1. hexagonal NbW3Se8 (P-6m2): GFN1-xTB (tight binding) electronic density of states near the Fermi level (within about 0.4 eV) 0.291 states/eV per atom, arithmetic mean of the Voigt and Reuss shear moduli 29.51 GPa, Hill-averaged Young's modulus 74.99 GPa, elastic stiffness constant C11 154.3 GPa, elastic stiffness constant C12 28.43 GPa, elastic stiffness constant C13 13.91 GPa
2. Pb2Au (I4/mcm): MACE-MPA-0 (machine-learned potential) formation energy -0.08 eV per atom [measured: formation enthalpy -1.5 kcal/mol (298 K)]
3. rhombohedral ordered Cd0.5Hg0.5Se0.25Te0.75 (R3m), +1.5% biaxial strain parallel to (0001): r2SCAN meta-GGA lattice parameter a 4.650 Å, c lattice constant 44.11 Å, volumetric mass density 6.560 g/cc, mean nearest-neighbour distance 2.786 Å, minimum first-shell distance around Te 2.835 Å, maximum distance from Te to its first-shell neighbors 2.848 Å
4. CuSnO2, sheet, +1.6% uniaxial strain in its plane, at right angles to a shortest lattice vector, other dimensions held: DFT (PBEsol) energy difference ΔE with respect to the unstrained lattice 1.721 meV per atom, 2D uniaxial stress σ (positive in tension) 1.167 N/m
5. delta-LiAlO2: HSE06@PBE calculated electronic band gap 7.98 eV
6. trigonal Ga2NP (P3m1), +1.2% strain applied along the [0001] axis: r2SCAN meta-GGA lattice parameter a 3.506 Å, c lattice constant 5.906 Å, volumetric mass density 4.872 g/cc, mean nearest-neighbour distance 2.074 Å, minimum first-shell distance around N 1.968 Å, maximum distance from N to its first-shell neighbors 2.102 Å
7. hexagonal PbTiO3 (P6_3/mmc): DFT (PBEsol) (remark: without LO-TO splitting) top zone-centre optical mode 835 1/cm [measured: PbTiO3 (tetragonal, P4mm): highest zone-centre phonon 794 cm⁻¹ (single crystal, A1(LO3) mode, Raman)]
8. tetragonal IrAl2 (P4/mmm): r2SCAN meta-GGA electronic density of states near the Fermi level (within about 0.2 eV) 0.270 states/eV per atom, avg. Fermi velocity v_F 9.742 10⁵ m/s
9. orthorhombic MoSb2 (Pnnm), -1.6% biaxial strain parallel to (001): DFT (PBEsol) lattice parameter a 6.191 Å, length of lattice vector b 6.757 Å, c lattice constant 3.212 Å, volumetric mass density 8.392 g/cc, mean nearest-neighbour distance 2.672 Å, minimum first-shell distance around Sb 2.672 Å
10. orthorhombic ordered LiInSnSb1.5As0.5 (Fmm2), lattice fixed to that of Li2Ag2Sn2Sb3As: DFT (PBE) calculated electronic band gap 0.00 eV
11. tetragonal PbZrO2Se (P4/mmm): SCAN volume per atom 18.9 Å^3/atom
12. monoclinic TlTi5Se8 (C2/m): r2SCAN meta-GGA electronic density of states near the Fermi level (within about 0.4 eV) 0.684 states/eV per atom
13. rhombohedral NiPtF6 (R-3), +1.5% biaxial strain parallel to (0001): PBE+U total magnetic moment per atom 0.25 Bohr magnetons per atom [measured: unstrained NiPtF6 (LiSbF6 type, R-3): saturation moment per atom 0.136 μB (4.2 K, magnetization vs 1/H)]
14. HfVO4 (R-3m): AM05 total magnetic moment per atom 0.17 Bohr magnetons per atom
15. tetragonal LaMnRuSi2 (I-4m2): DFT-LDA electronic density of states near the Fermi level (within about 0.2 eV) 0.718 states/eV per atom, degree of spin polarisation around E_F -27.48 %, maximum local spin moment 2.271 μ_B
16. trigonal ordered CdS0.5Se0.5 (P3m1), (0001) in-plane biaxial strain of +2.25%, no out-of-plane cell relaxation: DFT (PBEsol) energy difference ΔE with respect to the unstrained lattice 9.630 meV per atom, mean biaxial stress (tension positive) 2.554 GPa
17. orthorhombic LiLaCdSb2 (Pmmm): AM05 electronic density of states near the Fermi level (within about 0.2 eV) 0.369 states/eV per atom, arithmetic mean of the Voigt and Reuss shear moduli 27.21 GPa, Hill-averaged Young's modulus 69.68 GPa, Hill-averaged Poisson ratio 0.280, longitudinal sound speed in the polycrystalline material 3.698 km/s, polycrystalline shear wave velocity 2.043 km/s
18. RbKAu2 (Fm-3m), at 4 GPa: DFT (PBE) volume per atom 28.6 Å^3/atom
19. tetragonal CoNiSi4 (P4/mmm), -0.75% strain applied along the [100] axis: GFN1-xTB (tight binding) volume per atom 14.1 Å^3/atom
20. InGa7Se7S (P3m1), +0.75% shear strain between [1-100] and [0001]: DFT-LDA electron effective mass 0.11 mₑ
21. rhombohedral SbFeNi2O6 (R3): DFT (PBE) volume per atom 10.4 Å^3/atom
22. rhombohedral NiFe (R-3m), +0.5% biaxial strain parallel to (0001): DFT (PBEsol) lattice parameter a 2.481 Å, c lattice constant 12.18 Å, volumetric mass density 8.790 g/cc, mean nearest-neighbour distance 2.481 Å, minimum first-shell distance around Fe 2.481 Å, maximum distance from Fe to its first-shell neighbors 2.484 Å [measured: unstrained NiFe (tetrataenite, P4/mmm): density 8.28 g/cm³]
23. cubic CaTi2SnO6 (Fm-3m): DFT (PBEsol) wavenumber of the lowest-lying optical phonon at the Brillouin zone centre (negative if imaginary) -178.5 1/cm
24. trigonal NbZr2O6 (P-3m1): DFT-LDA electronic density of states near the Fermi level (within about 0.2 eV) 0.668 states/eV per atom
25. AlF3 (Pm-3m), -3% biaxial strain in the (001) plane: DFT (PBEsol) volumetric mass density 3.083 g/cc, mean nearest-neighbour distance 1.776 Å, minimum first-shell distance around F 1.759 Å, maximum distance from F to its first-shell neighbors 1.827 Å, strain component in the direction normal to (001) 0.780 % [measured: unstrained AlF3 (trigonal, R-3c): density 3.1 g/cm³]
26. orthorhombic MgCu2O3 (Pmmn), +3% biaxial strain parallel to (001): DFT (PBEsol) electronic density of states near the Fermi level (within about 0.4 eV) 0.370 states/eV per atom, energy difference ΔE with respect to the unstrained lattice 13.46 meV per atom, mean biaxial stress (tension positive) 7.365 GPa
27. VNbSe4 (Cmmm): DFT-LDA electronic density of states near the Fermi level (within about 0.2 eV) 0.737 states/eV per atom, degree of spin polarisation around E_F 11.44 %, maximum local spin moment 0.265 μ_B
28. monoclinic V2NbCN2 (Pm): r2SCAN meta-GGA volumetric mass density 6.306 g/cc, mean nearest-neighbour distance 1.966 Å, lattice parameter a 4.998 Å, length of lattice vector b 2.805 Å, c lattice constant 5.069 Å, conventional-cell β 119.5 °
29. orthorhombic MnCoPdNi (Pmm2), +3% biaxial strain parallel to (001): DFT (PBEsol) volume per atom 12.7 Å^3/atom
30. LuLaTe6, sheet, -0.75% in-plane biaxial strain: PET-MAD-S 1.6 (machine-learned potential) energy difference ΔE with respect to the unstrained lattice 1.513 meV per atom, avg. in-plane σ_2D (tension > 0) -1.392 N/m
31. tetragonal BaPbHf2O6 (P4/mmm), external pressure of 5 GPa: DFT (PBEsol) lattice parameter a 4.101 Å, c lattice constant 8.199 Å, volumetric mass density 9.602 g/cc, mean nearest-neighbour distance 2.216 Å, minimum first-shell distance around Pb 2.896 Å, maximum distance from Pb to its first-shell neighbors 2.900 Å
32. trigonal BaAlGeH (P3m1): DFT (PBE) volume per atom 21.8 Å^3/atom [measured: volume 21.32 Å³/atom (300 K, diffraction)]